- ReMoS<sub>3</sub>Se in P3m1, -1% biaxial strain parallel to (0001): PBE+D3(BJ) (0001) out-of-plane strain 0.854 %
- LaYLu2O6 in P4/mmm, at 1.5 GPa: r2SCAN computed bandgap 1.5 eV
- CoNi<sub>5</sub>Si<sub>2</sub>Ge in Amm2, with the lattice vectors of Pd<sub>5</sub>CoSi<sub>2</sub>Ge: TPSS mean density of states in a window of roughly ±0.2 eV centred on E<sub>F</sub> 0.665 states/eV per atom
- ZnCaAsI in P3m1: r²SCAN+D3(BJ) (remark: doubtful: it includes the strain energy of another functional's geometry) enthalpy of formation -0.9 eV per atom
- Ni<sub>9</sub>FeMn<sub>2</sub> in Cmmm: LDA magnetic moment per atom 1.1 μB/atom
- VCuBr2F in P2/m: r2SCAN enthalpy of formation -1.3 eV per atom
- Cu4Al3GaO8 in P-3m1: PBEsol enthalpy of formation -1.9 eV per atom
- In<sub>2</sub>GaAlSe<sub>6</sub> in #187: PBE+D3(BJ)-ATM enthalpy of formation -0.5 eV per atom
- ZrSi2O6 in C2, +1% uniaxial strain along [100]: PBE strain energy per atom 0.312 meV atom⁻¹, tension-positive uniaxial stress 0.734 GPa
- Zn<sub>4</sub>Pd<sub>3</sub>Ag in R-3m, under an applied pressure of 4 GPa: PET-OMat-S (machine-learned potential) mean atomic volume 15 Å³/atom
- LaSi2NbO8 in I-4m2, +2.25% biaxial strain in the (001) plane: PBE0@PBE computed bandgap 4.9 eV
- Mn6AlSn in P-6m2: PET-OMat-S (machine-learned potential) (remark: not the ground state; without LO-TO splitting) highest phonon wavenumber at q = 0 (without LO–TO splitting) 302 cm-1
- Ge3SSe2 in Immm: PBEsol compression modulus 70 GPa
- Ge<sub>2</sub>SSe in Pmn2<sub>1</sub>: HSE06 computed direct gap E<sub>g</sub>,dir 1.683 eV; vs measured: Ge2SSe (alloy, Pnma): smallest direct gap 1.38 eV (polarised absorption and photoreflectance)
- Al<sub>2</sub>InSb<sub>2</sub>As in P3m1, under an applied pressure of 6 GPa: r2SCAN a-axis lattice constant 4.230 angstrom, cell parameter along the c axis 10.33 angstrom, crystallographic density D<sub>x</sub> 5.054 g/cm^3, mean NN distance 2.524 angstrom, mean distance between the aluminum site and the 4 closest atoms 2.569 angstrom
- MoWO<sub>6</sub> in P4mm, +2% biaxial strain parallel to (001): PBE computed direct gap E<sub>g</sub>,dir 0.163 eV